1. In6Ni5Nd7Ge3 in P-6, no. 174: PBE formation enthalpy -0.61 eV/atom
2. Al6La in Pm-3m, no. 221: PBEsol formation enthalpy 0.62 eV/atom
3. AlSc2N3 in P-3m1, no. 164: PBE formation enthalpy -1.61 eV/atom
4. NaLiSn4O6 in P-3m1: PBE formation enthalpy -1.29 eV/atom
5. NaNiFeAs2 in I-4m2: PET-OMat-S (machine-learned potential) formation enthalpy -0.31 eV/atom
6. ZnMg2N2 in I4/mmm, no. 139: PET-MAD-S 1.6 (machine-learned potential) formation enthalpy -0.66 eV/atom
7. Sn2PbSrO6 in I-42m, no. 121: PBEsol formation enthalpy -1.92 eV/atom
8. ScSbSeTe2 in R3m: LDA formation enthalpy -0.80 eV/atom
9. NiCoFeMn in Pmm2, no. 25: RPBE (remark: doubtful: it includes the strain energy of another functional's geometry) formation enthalpy 0.05 eV/atom
10. CrCdCsF6 in Imma, no. 74: PBE+U formation enthalpy -2.92 eV/atom
11. InGa3Te2Se2 in P3m1: LDA formation enthalpy -0.39 eV/atom
12. In2GaSb3 in I-4m2: PBEsol (remark: doubtful: it includes the strain energy of another functional's geometry) formation enthalpy -0.07 eV/atom
13. CdGeNP in P3m1, no. 156: LDA (remark: doubtful: it includes the strain energy of another functional's geometry) formation enthalpy 0.04 eV/atom
14. zinc germanium dinitride in P-6m2, no. 187: LDA formation enthalpy 0.41 eV/atom
15. Pt2Si3 in P-3m1: SevenNet-l3i5 (machine-learned potential) formation enthalpy -0.45 eV/atom
16. SnPb4Se5 in I4/mmm, no. 139: PET-OMAD-S (machine-learned potential) formation enthalpy -0.51 eV/atom
17. Pb4AsTe2Br in P1, no. 1, P1 atomic arrangement: LDA (remark: doubtful: it includes the strain energy of another functional's geometry) formation enthalpy -0.37 eV/atom
18. Ba2Si in Fm-3m: PBE formation enthalpy -0.29 eV/atom [experiment: Ba2Si (Pnma): formation enthalpy = -107 kJ/mol (powder, Knudsen effusion vapour pressures)]
19. rock-salt InSe in Fm-3m: PBE formation enthalpy -0.46 eV/atom [experiment: InSe (phase not stated): formation enthalpy = -120 kJ/mol]
20. PbSnBa6O2 in Fm-3m, no. 225: PBE (remark: doubtful) formation enthalpy -1.37 eV/atom
21. Hf2Ta3C5 in I4/mmm, no. 139: r²SCAN formation enthalpy -0.92 eV/atom
22. zirconium titanate in Pmc21, no. 26: PBE formation enthalpy -3.17 eV/atom [experiment: ZrTiO4 (Pbcn): formation enthalpy = -2024.1 kJ/mol (298 K)]
23. Ba5V3Ni2O15 in P-3m1: PBE+U formation enthalpy -2.58 eV/atom
24. ScInCs2H6 in Fm-3m, no. 225: MACE-MPA-0 (machine-learned potential) formation enthalpy -0.18 eV/atom